Calculated properties

CdZn2STe2 (Cm) by DFT (LDA) -> atomic volume 26.0 Å^3/atom
Ga$_{2}$SbCl (R$\bar{3}$m) by DFT-PBEsol -> ρ 5.123 g/cm^3, mean nearest-neighbor separation 2.838 Å, unit cell dimension a 4.148 Å, c-axis lattice parameter 19.36 Å, average distance from the Ga site to its 6 nearest neighbors 2.892 Å
HCl (I4mm), at p = 3 GPa by HSE06@PBE -> calculated direct band gap 6.778 eV
InS (I4/mcm) by PET-MAD-S 1.6 (machine-learned potential) -> atomic volume 25.5 Å^3/atom [experimental value: InS (Pnnm): volume 23.29 Å³/atom (diffraction)]
Sn2GePb (P3m1) by DFT-PBEsol -> ρ 6.519 g/cm^3, mean nearest-neighbor separation 2.724 Å, unit cell dimension a 4.508 Å, c-axis lattice parameter 14.97 Å, average distance from the Pb site to its 4 nearest neighbors 2.856 Å
K$_{2}$PtH$_{4}$ (I4/mmm), -2.4% uniaxial deformation along [100] by DFT-PBE -> atomic volume 18.6 Å^3/atom
NbSnO$_{4}$ (R$\bar{3}$m) by SevenNet-l3i5 (machine-learned potential) (remark: without LO-TO splitting) -> highest Γ-point phonon frequency 573 cm⁻¹
Sc$_{2}$InAlN$_{4}$ (Pmmm) by DFT (LDA) -> atomic volume 10.6 Å^3/atom
Ni$_{2}$Cu$_{5}$ (R$\bar{3}$m) by MEAM (force field) (remark: without LO-TO splitting) -> highest Γ-point phonon frequency 253 cm⁻¹
Hg$_{4}$SnGeSe$_{8}$ (C2), +2.4% uniaxial deformation along [010] by PET-OMAD-S (machine-learned potential) -> atomic volume 27.1 Å^3/atom
SrCaW2S6 (P4/mmm) by AM05 (remark: doubtful: it includes the strain energy of another functional's geometry) -> enthalpy of formation -0.76 eV/atom
Ca2CoWS6 (Fm-3m), at 8 GPa by AM05 -> atomic volume 17.9 Å^3/atom
Li$_{7}$VAs$_{4}$ (C2/c) by DFT-PBE -> calculated band-gap energy 0.92 eV
CoNiGeSi (Pmc2$_{1}$), shear strain of +1.8% between the [001] and [100] directions by DFT-PBEsol -> calculated band-gap energy 0.00 eV
hexagonal NbB$_{2}$ by SCAN -> enthalpy of formation -0.68 eV/atom [experimental value: formation enthalpy -181 kJ/mol (298 K, direct synthesis calorimetry)]
NaBiO$_{3}$ (R3c) by DFT (LDA) -> calculated band-gap energy 0.53 eV [experimental value: NaBiO3 (R-3): band gap 2.6 eV]